DFT results

DFT-PBEsol gives CaSr3Zn2 (space group P4mm) a ρ_0λ within the basal plane of 17.24 10⁻¹⁶ Ω m², a bulk resistivity × MFP, c direction of 22.14 10⁻¹⁶ Ω m², a Voigt-Reuss-Hill Poisson ratio ν_VRH of 0.217, a v_L (polycrystal) of 3.424 km s⁻¹, an aggregate shear-wave velocity V_S of 2.059 km s⁻¹ and a θ_D^el of 210.2 K. DFT-HSE06 predicts that CeCoGe3 (space group I4mm) (+1% uniaxial strain parallel to [100]) has an average volume per atom of 17.5 A^3/atom. In the lab, unstrained CeCoGe3 (I4mm) shows a volume of 18.34 Å³/atom (diffraction). PBEsol+D3(BJ) gives Ca4As2ClI (space group R-3m) an average volume per atom of 26.3 A^3/atom. r2SCANh gives Cd4ZnS4Te (space group Imm2) a calculated direct band gap of 1.498 eV.